Calculated properties

Calculations on AlYAg₂ (Fm-3m) with PET-OMAD-S (machine-learned potential) yield a cell volume per atom of 19.1 Å3/atom.
As measured, Li3AuS2 (Ibam) has a volume of 17.04 Å³/atom (153 K, diffraction). Calculations on Li₃AuS₂ (R32) with DFT-LDA yield a cell volume per atom of 21.0 Å3/atom.
Calculations on Zr₄Ti₄Ag₃Au (I4mm) with rVV10 yield a cell volume per atom of 19.5 Å3/atom.
With GGA-PBEsol, we obtain for PbCuAsS₄ (I-4) (I-4 order with 100% unlike pairs) a cell volume per atom of 23.9 Å3/atom.
Calculations on MnPd6Au2 (C2/m) with MACE-MPA-0 (machine-learned potential) yield a cell volume per atom of 16.0 Å3/atom.
Calculations on SrCdTi2N4 (P4mm) with r2SCAN-L yield a cell volume per atom of 13.8 Å3/atom.
Calculations on In₅Ga₃Te₄Se₄ (P3m1) (at 6 GPa) with r2SCAN+D3(BJ) yield a cell volume per atom of 26.6 Å3/atom.
With AM05, we obtain for niobium monotelluride (P6₃/mmc) a cell volume per atom of 21.3 Å3/atom.
With GGA-PBEsol, we obtain for Co₉AgCu₂ (P-1) (P-1 order with 67% unlike pairs) a cell volume per atom of 11.1 Å3/atom.
Calculations on Ta₃Cu₅ (P4/mmm) (+1.6% biaxial strain in the (001) plane) with MACE-MPA-0 (machine-learned potential) yield a cell volume per atom of 14.4 Å3/atom.
Calculations on CuAu-ordered GaP₀.₅As₀.₅ (P-4m2) with GFN1-xTB (tight binding) yield a cell volume per atom of 23.2 Å3/atom.
With HSE, we obtain for MgSnPBi (I2₁2₁2₁) a cell volume per atom of 30.2 Å3/atom.
Calculations on Sc₅As₄S (I4/mmm) with HSE yield a cell volume per atom of 19.9 Å3/atom.
With HISS+SOC, we obtain for niobium gallium carbide MAX phase (P6₃/mmc) (+0.5% uniaxial strain along [0001]) a cell volume per atom of 14.2 Å3/atom.
Calculations on Co₃Pt₈ (C2/m) with EAM (force field) yield a cell volume per atom of 13.9 Å3/atom.
With GGA-PBEsol, we obtain for TiCr5Al2 (P-4m2) a cell volume per atom of 12.4 Å3/atom.
Calculations on titanium orthosilicate (I4₁/a) (+1.5% uniaxial strain along [110]) with r²SCAN yield a cell volume per atom of 8.9 Å3/atom.
With r2SCAN+rVV10, we obtain for Cu₂CrSe₄ (I-42m) (-1% uniaxial strain along [001]) a cell volume per atom of 21.7 Å3/atom.
In the lab, CaCO3 (R-3c) shows a volume of 12.26 Å³/atom (diffraction). With PET-OMat-S (machine-learned potential), we obtain for post-aragonite calcium carbonate a cell volume per atom of 11.1 Å3/atom.
Calculations on Ti₅Pt₃Ni₂Ge₅ (C2) (at 10 GPa) with PET-OMat-S+D3(BJ) (machine-learned potential) yield a cell volume per atom of 15.4 Å3/atom.
Calculations on GaBNSb (P3m1) (at 3 GPa) with r2SCAN+rVV10 yield a cell volume per atom of 14.8 Å3/atom.
With PET-OMAD-S (machine-learned potential), we obtain for TiSSe (Pc) a cell volume per atom of 25.7 Å3/atom.
Calculations on PtAuPb₂ (P-3m1) with r²SCAN yield a cell volume per atom of 24.0 Å3/atom.
With PET-OMat-S (machine-learned potential), we obtain for CrBiTe₂ (R-3m) (at 1.5 GPa) a cell volume per atom of 29.0 Å3/atom.